Calculated properties

trigonal C12Cu2Li5 (space group P-3m1) was studied in DFT-PBE, where its average volume per atom equals 10.8 Å³ per atom. Within DFT-r2SCAN, RaAg2Cu2(CN)6 (space group Immm) is found to have an average volume per atom of 20.3 Å³ per atom. Within r2SCAN+rVV10, tetragonal Cl5LiTl4 (space group P4/m) is found to have an average volume per atom of 26.5 Å³ per atom. rhombohedral rubidium tetrachloroferrate(III) (space group R-3m) was studied in r2SCAN+U+rVV10, where its average volume per atom equals 26.4 Å³ per atom. In the lab, RbFeCl4 (Pnma) shows a volume of 31.08 Å³/atom (293 K, diffraction). orthorhombic B12Ir2Ta5 (space group Immm) (no spin) was studied in DFT-PBE, where its average volume per atom equals 9.4 Å³ per atom. Within DFT-r2SCAN, orthorhombic B4NiZr (space group Cmmm) is found to have an average volume per atom of 8.9 Å³ per atom. rhombohedral CeI6Na2 (space group R-3) was studied in r2SCAN+rVV10, where its average volume per atom equals 39.5 Å³ per atom. Within PBE+U, Sr2La2Fe4O11 (space group Amm2) is found to have an average volume per atom of 13.0 Å³ per atom.